Calculated properties

| compound | space group | system | theory | remark | result | measured |
|---|---|---|---|---|---|---|
| Ti2HfSr3O9 | P4/mmm, No. 123 | under an applied pressure of 7.5 GPa | r2SCAN | - | calculated smallest direct gap 2.605 eV | - |
| B2 AlCo | - | - | r2SCAN | - | density of states within about 0.2 eV of the Fermi level 0.346 states/eV per atom; melting point 2380 K | melting point = 1628 °C |
| TiZrPb2O6 | I4mm, No. 107 | - | LAK | - | energy relative to the P4/mmm structure -45.16 meV/atom | - |
| Ta2MoC3 | C2/m | +1.5% uniaxial strain along [001] | PBEsol | - | calculated band gap 0.0 eV | - |
| CaCu5-type Ni5La | P6/mmm, No. 191 | (0001) plane strained biaxially by -0.5% | LDA | - | density of states within about 0.2 eV of the Fermi level 0.988 states/eV per atom; spin polarisation near the Fermi level -23.84 %; largest spin moment on one atom 0.287 μB; energy relative to the unstrained cell 0.540 meV/atom; mean in-plane stress, positive in tension -1.481 GPa | - |
| TiVC2 | R-3m | - | LDA (VWN) | - | density of states within about 0.4 eV of the Fermi level 0.417 states/eV per atom | - |
| HfZr3O8 | I-42m | +1.5% biaxial strain in the (110) plane | PBEsol | - | lattice constant a 5.072 Å; lattice constant c 10.50 Å; density 7.133 g/cm³; mean distance to the nearest neighbour 2.060 Å; shortest distance from Zr to its first shell of neighbours 2.055 Å; longest distance from Zr to its first shell of neighbours 2.087 Å | - |
| t-Te | - | - | PBE+D4 | - | lowest optical phonon at the zone centre (negative if imaginary) 80.98 cm⁻¹ | - |
| tetragonal TiPbO3 | - | - | PET-OMat-S (machine-learned potential) | doubtful: it relaxed to a cell whose proportions differ from the given one's by over 8% | volume 14 Å³ per atom | volume = 12.67 Å³/atom (158 K, diffraction) |
| SnSi5C6 | P3m1 | - | MACE-MPA-0 (machine-learned potential) | - | lowest optical phonon at the zone centre (negative if imaginary) 84.35 cm⁻¹ | - |
| AlIn3O6 | R3, No. 146 | (0001) plane strained biaxially by -2.4% | HSE06@PBE | - | calculated band gap 3.5 eV | - |
| Tc2ThSi2 | I4/mmm, No. 139 | (001) plane strained biaxially by -1.6% | PBEsol | - | volume 17 Å³ per atom | - |
| HfBaN2 | R3m, No. 160 | (0001) plane strained biaxially by +1.2% | LDA | - | volume 19 Å³ per atom | - |
| W2MoSi6 | C222 | -2% biaxial strain in the (010) plane | PET-OMAD-S (machine-learned potential) | - | volume 13 Å³ per atom | - |
| CdInAlO4 | - | sheet | PBE | doubtful | electron affinity 4.6 eV | - |
| Zn2Pb3S4Se | R3m, No. 160 | - | PBEsol | - | formation energy -0.6 eV per atom | - |
| CdMgTe2 | P-4m2, No. 115 | ε_[001] = -1.2%, uniaxial | PBE+D3(BJ) | without LO-TO splitting | highest zone-center phonon 273 cm⁻¹ | - |
| AlFe3O6 | R3, No. 146 | - | SevenNet-l3i5 (machine-learned potential) | without LO-TO splitting | highest zone-center phonon 638 cm⁻¹ | - |
| NbInS4 | P-6m2, No. 187 | - | optB88-vdW | - | density of states within about 0.2 eV of the Fermi level 0.983 states/eV per atom | - |
| Bi2Te2S | - | 2D sheet, uniaxial ε = +2.4% along the shortest lattice translation | PET-OMat-S (machine-learned potential) | without LO-TO splitting | highest zone-center phonon 219 cm⁻¹ | - |
| KNaVF6 | F-43m | +1% biaxial strain in the (001) plane | PBEsol | - | density of states within about 0.2 eV of the Fermi level 0.821 states/eV per atom; spin polarisation near the Fermi level 100 %; largest spin moment on one atom 0.945 μB; energy relative to the unstrained cell 0.294 meV/atom; mean in-plane stress, positive in tension 0.756 GPa | - |
| V2LiO4 | P2/m, No. 10 | - | r2SCAN | - | largest spin moment on one atom 1.545 μB | - |
| AgAsO2 | P4mm, No. 99 | at the lattice parameters of AgSbO2 | PBE+D3(BJ) | - | mean distance to the nearest neighbour 2.127 Å; mean distance from the As site to its 4 nearest neighbours 2.028 Å | - |
| AlTlF4 | I4/mcm, No. 140 | (110) plane strained biaxially by +0.75% | PBEsol | - | lattice constant a 5.110 Å; lattice constant c 12.82 Å; density 6.099 g/cm³; mean distance to the nearest neighbour 1.992 Å; shortest distance from F to its first shell of neighbours 1.789 Å; longest distance from F to its first shell of neighbours 1.843 Å | unstrained AlTlF4 (I4/mcm): a = 5.142, c = 12.807 Å (diffraction); unstrained AlTlF4 (tetragonal, P4/mmm): density = 6.09 g/cm³ |
| Mg4CdO5 | I-4m2, No. 119 | (001) plane strained biaxially by -1.6% | PET-OMat-S (machine-learned potential) | - | volume 13 Å³ per atom | - |
| AlIn5P2As4 | Pm, No. 6 | (001) plane strained biaxially by -1.6% | PBE0 | - | calculated smallest direct gap 1.552 eV | - |
| Si3C | P-4m2, No. 115 | - | PBE | - | lowest optical phonon at the zone centre (negative if imaginary) 188.2 cm⁻¹ | - |
| NbRu2TiO8 | Cmmm, No. 65 | - | LDA | - | magnetic moment 0.1 μB per atom | - |
| Pd3Mg3As4 | P-43m, No. 215 | ε_[111] = -0.8%, uniaxial | PBE | - | density of states within about 0.2 eV of the Fermi level 0.534 states/eV per atom | - |
| Al2Ag2SeS3 | C2, No. 5 | (001) plane strained biaxially by +3% | PBE+D3(BJ) | - | hole mass (harmonic mean over directions) 0.584 m_e | - |
| TaNbC | Cm | - | PBE | - | density of states within about 0.4 eV of the Fermi level 0.376 states/eV per atom; energy relative to the Pm order -0.779 meV/atom | - |
| NbSSe | P-3m1 | - | WC | - | calculated band gap 0.0 eV | - |